DFT results

cubic Mn8V7Ge in Pm-3m, cubic was studied in r2SCAN, where its net magnetization equals 0.33 μB per atom.

rhombohedral Mn4SrRb2P4 in R-3m, rhombohedral was studied in r2SCAN+rVV10, where its net magnetization equals 0.00 μB per atom.

orthorhombic AuMg2 in Pnma, orthorhombic was studied in r2SCAN, where its net magnetization equals 0.00 μB per atom.

orthorhombic MnLaSi2 in Cmcm, orthorhombic was studied in r2SCAN, where its net magnetization equals 0.00 μB per atom. As measured, it has a net moment of 0.45 μB/atom (extrapolated to infinite field, at 4.2 K, by magnetic measurements, on a polycrystal).

orthorhombic TiGeO2 in Cmmm, orthorhombic was studied in r2SCAN+U (remark: the magnetic order is undecided), where its net magnetization equals 0.01 μB per atom.

o'-P2O5 was studied in r2SCAN, where its net magnetization equals 0.00 μB per atom.

Within r2SCAN, tetragonal Cu3V5Nb2 in P4/mmm, tetragonal is found to have a net magnetization of 0.00 μB per atom.

Within r2SCAN, tetragonal In3MnTi4 in P4/mmm, tetragonal is found to have a net magnetization of 0.11 μB per atom.